First-principles data

Task: estimate the DFT-r2SCAN result for intermetallic NbRu2 in P63/mmc, No. 194 (on the lattice of MoRu2).
Answer: c-axis resistivity–mean free path product 8.741 10⁻¹⁶ Ω m²

Task: estimate the DFT-r2SCAN result for sodium silver fluoride (NaAgF6) in R-3m, No. 166 (at 1.5 GPa).
Answer: softest optical mode frequency at q = 0 (negative if unstable) -69.66 cm⁻¹, one-third of the trace of the high-frequency dielectric tensor 3.554 and static refractive index n(0) averaged over directions 1.885

Q: What does PET-OMat-S (machine-learned potential) give for molybdenum oxide (MoO3) in P63, No. 173 (+1.2% biaxial strain in the (10-10) plane)?
A: The E_strain is 1.945 meV per atom and the mean biaxial stress (tension positive) is 1.959 GPa.

Q: What does DFT-PBEsol give for Mg2Cd3S3Se2 in R3m, No. 160 (+1.5% biaxial strain in the (0001) plane)?
A: The E_strain is 3.222 meV per atom and the mean biaxial stress (tension positive) is 1.357 GPa.

Q: What does DFT-r2SCAN give for intermetallic CaPdAu in Imma, No. 74?
A: The electrical resistivity at 300 K is 10.9 micro-ohm cm.

Q: What does DFT-HSE06 give for HfIr3 in Pm-3m (+1.5% shear strain between [001] and [110]) (remark: without LO-TO splitting)?
A: The highest-frequency Γ mode without LO–TO splitting is 181 cm⁻¹.

Q: What does vdW-DF-cx give for Sc3H2FBr3I3 in Cm, No. 8 (remark: doubtful)?
A: The reciprocal of the direction-averaged inverse hole effective mass is 0.767 m0.

Q: What does DFT-PBEsol give for rubidium lithium thallium antimonide (RbLiTlSb) in R3m, No. 160?
A: The Debye temperature (elastic) is 139.5 K.

Q: What does Tersoff (force field) give for GeSi3 in I-42d (-1.5% uniaxial strain along [100])?
A: The volume is 20.5 A^3/atom.

Q: What does DFT-HSE06 give for Si3N2O3 in Cmcm (remark: doubtful: it relaxed to a cell whose proportions differ from the given one's by over 8%; without LO-TO splitting)?
A: The highest-frequency Γ mode without LO–TO splitting is 1139 cm⁻¹.

Q: What does DFT-PBEsol give for intermetallic Sm2ZnAl in P4/mmm, No. 123 (on the lattice of Sm2ZnIn)?
A: The softest optical mode frequency at q = 0 (negative if unstable) is 74.79 cm⁻¹.

Q: What does MACE-MPA-0 (machine-learned potential) give for YCdIn2 in C2/m?
A: The highest Γ-point phonon frequency of the simulation cell is 151.8 cm⁻¹.

Task: estimate the DFT-HSE06 result for intermetallic CaPd2Pt2Ag in Imm2, No. 44.
Answer: calculated VBM–CBM gap 0.00 eV

Q: What does AM05 give for LaCd2 in Fd-3m?
A: The density of electronic states g(E) within roughly 0.2 eV on either side of the Fermi level is 0.654 states/eV per atom.

Q: What does DFT-PBEsol give for Mg6TeS5 in P31m, No. 157?
A: The ΔEf is -1.31 eV atom⁻¹.

Task: estimate the DFT (LDA) result for tungsten silicide (WSi) in P213, No. 198.
Answer: density of electronic states g(E) within roughly 0.2 eV on either side of the Fermi level 0.574 states/eV per atom

Q: What does DFT-HSE06 give for magnesium copper germanide (Mg2Cu3Ge) in R-3m, No. 166 (remark: doubtful: it includes the strain energy of another functional's geometry)?
A: The ΔEf is -0.19 eV atom⁻¹.

Q: What does DFT-PBEsol give for TiW2MoSi8 in Pmmm?
A: The Debye temperature (elastic) is 653.9 K.

Experimentally, TaN (P-62m) at ambient pressure has a volume of 11.34 Å³/atom (diffraction).
Task: estimate the PET-MAD-S 1.6 (machine-learned potential) result for tantalum nitride (TaN) in P-62m, No. 189 (at 8 GPa).
Answer: volume 11.1 A^3/atom

Task: estimate the SevenNet-l3i5 (machine-learned potential) result for Rb5AuO2Te in P4/mmm, No. 123 (remark: without LO-TO splitting).
Answer: highest-frequency Γ mode without LO–TO splitting 541 cm⁻¹

Q: What does DFT-PBEsol give for Cd2Sn2SSe3 in Pmm2, No. 25 (on the lattice of Pb2Sn2SSe3)?
A: The softest optical mode frequency at q = 0 (negative if unstable) is -121.2 cm⁻¹.

Q: What does rSCAN give for AlBN2 in P3m1, No. 156 (+1% biaxial strain in the (0001) plane)?
A: The calculated Eg (direct) is 5.502 eV.

Q: What does DFT-PBEsol give for intermetallic PtPdAl2 in Fm-3m, No. 225 (remark: without LO-TO splitting)?
A: The highest-frequency Γ mode without LO–TO splitting is 295 cm⁻¹.

Task: estimate the TASK result for Ga2Al2As3Sb in R3m, No. 160.
Answer: calculated VBM–CBM gap 0.84 eV